DFT results

orthorhombic PbTiSrBaO<sub>6</sub> (Pmm2, no. 25) (+0.8% (001) biaxial strain) was studied in HSEsol, where its calculated minimum direct band gap equals 3.011 eV.

monoclinic ZnBa<sub>2</sub>O<sub>3</sub> (C2/c, no. 15) was studied in DFT (PBEsol), where its cell parameter a equals 5.812 Å, its b equals 11.29 Å, its lattice constant c equals 12.46 Å, its theoretical density equals 6.316 g/cc, its average distance from each atom to its closest neighbor equals 2.197 Å and its conventional-cell β equals 93.50 deg. When it is measured, a = 5.833, b = 11.376, c = 12.585 Å (cell quoted from Z. Anorg. Allg. Chem. 612, on the paper's own axes).